Simulation summary

When Cu₂SrCaMg₂Si₂N₆ in C2 is calculated with DD-r2SCANH, the theoretical energy gap is 3.22 eV.
When Mg₂Cd₃S₄Se in I-4m2 (on the lattice of Mg2Zn3S4Se) is calculated with r2SCAN, the theoretical energy gap is 2.59 eV.
When Sn3O4 in P21/c is calculated with HSE06, the theoretical energy gap is 2.46 eV. Experimentally, Sn3O4 (P21/c) has a band gap of 2.61 eV (nanostructure, diffuse reflectance).
We ran HSE06+D3(BJ) on C₃Se₈ in P-1 (at 1 GPa) and found that its theoretical energy gap is 1.67 eV.
When Hf₄MoWPb₂ in P4/mmm (+3% biaxial strain in the (100) plane) is calculated with HSE06, the theoretical energy gap is 0.00 eV.
When LaMn₂Ge₂N in Cmmm is calculated with HSE06, the theoretical energy gap is 0.00 eV.
When C₉Fe₃O₉Te₂ in P-1 is calculated with HSE06, the theoretical energy gap is 2.54 eV.
When C₁₀H₁₀F₆ClN₂P in C2/m is calculated with DD-RSH-CAM (remark: doubtful: the cell may not be fully relaxed), the theoretical energy gap is 7.66 eV.